Computed values

| crystal | theory | cell volume per atom [Å^3/atom] | observed |
|---|---|---|---|
| antifluorite Li₂S | DFT (r2SCAN) | 15.4 | volume = 15.62 Å³/atom (diffraction) |
| L12 CrPt₃ | rev-vdW-DF2 | 14.8 | volume = 14.52 Å³/atom (diffraction) |